We ran PBEsol on zinc-blende CdSe (F-43m) and found that its mean lattice thermal conductivity at 300 K is 8.616 W/(m K) and its mean lattice thermal conductivity at 300 K with a single isotope of each element is 8.916 W/(m K). In the lab, CdSe (wurtzite, P63mc) shows a thermal conductivity of 0.09 W/(cm K) (300 K).
We ran r²SCAN on 4H-Ag (P63/mmc) (started as P63/mmc) and found that its resistivity at 300 K is 2.0 μΩ cm. In the lab, Ag (Fm-3m) shows a resistivity of 1.6 μΩ cm (300 K).
When NaCl-type SrSe (-1.6% [110] uniaxial strain) is calculated with LDA, the hole mass (harmonic mean over directions) is 0.381 m_e, the energy relative to the unstrained cell is 1.643 meV/atom and the uniaxial stress, positive in tension is -1.135 GPa.
When cubic Rb$_2$Te is calculated with PET-OMat-S (machine-learned potential), the volume is 53.1 Å³ per atom.
When CaB$_2$SnO$_6$ (R-3) is calculated with PET-OMAD-S (machine-learned potential), the shear modulus (Hill average) is 60.14 GPa, the Young's modulus (Hill average) is 154.9 GPa, the elastic constant C11 is 257.2 GPa, the elastic constant C12 is 93.16 GPa, the elastic constant C13 is 75.14 GPa and the elastic constant C33 is 143.2 GPa.
We ran PBE0@PBE on KF (Fm-3m) and found that its calculated band gap is 9.20 eV. In experiments on it, the band gap is 10.7 eV (rocksalt).
We ran PET-OMAD-S (machine-learned potential) on Ge$_2$C (I4$_1$/amd) (remark: without LO-TO splitting) and found that its highest zone-center phonon frequency is 596 cm⁻¹.
We ran PET-OMat-S+D3(BJ) (machine-learned potential) on InAl2P2As (I-4m2) and found that its shear modulus (Hill average) is 37.40 GPa, its Young's modulus (Hill average) is 96.31 GPa, its elastic constant C11 is 134.0 GPa, its elastic constant C12 is 33.79 GPa, its elastic constant C13 is 59.22 GPa and its elastic constant C33 is 107.1 GPa.
When AlB2-type HfB$_2$ (P6/mmm) is calculated with PBEsol, the volume is 9.7 Å³ per atom. Measurements on it find a volume of 9.90 Å³/atom (diffraction).
We ran PET-OMAD-S (machine-learned potential) on YAg (R-3m) and found that its bulk modulus is 68 GPa. Measurements on YAg (Pm-3m) find a bulk modulus of 70.1 GPa (single crystal, from measured single-crystal elastic constants).
When CuAu-ordered Ga$_{0.5}$Al$_{0.5}$N (biaxial ε$_∥$ = -1%, (001) plane) is calculated with revPBE, the calculated band gap is 2.90 eV.
We ran PBE on Zr$_2$NbB$_6$ (R-3m) and found that its formation energy is -0.93 eV per atom.
We ran PBEsol on YScGaN$_3$ (P3m1) and found that its density is 5.860 g/cm³, its mean distance to the nearest neighbour is 2.239 Å, its lattice constant a is 3.233 Å, its lattice constant c is 7.690 Å and its mean distance from the Ga site to its 6 nearest neighbours is 2.200 Å.
We ran PET-OMAD-S (machine-learned potential) on Ti2NbAl5 (P4/mmm) and found that its formation energy is -0.36 eV per atom.
When TiTaCN (P4/mmm) is calculated with LDA, the lowest optical phonon at the zone centre (negative if imaginary) is 220.8 cm⁻¹.
We ran optB88-vdW on rock-salt TiC (Fm-3m) (biaxial ε$_∥$ = +0.8%, (001) plane) and found that its density of states within about 0.2 eV of the Fermi level is 0.147 states/eV per atom, its Drude plasma energy (mean over directions) is 3.522 eV, its Drude plasma energy (in the basal plane) is 3.534 eV, its Drude plasma energy (along c) is 3.499 eV, its resistivity times mean free path, ρλ (mean over directions) is 24.40 10⁻¹⁶ Ω m² and its resistivity times mean free path, ρλ (in the basal plane) is 24.15 10⁻¹⁶ Ω m².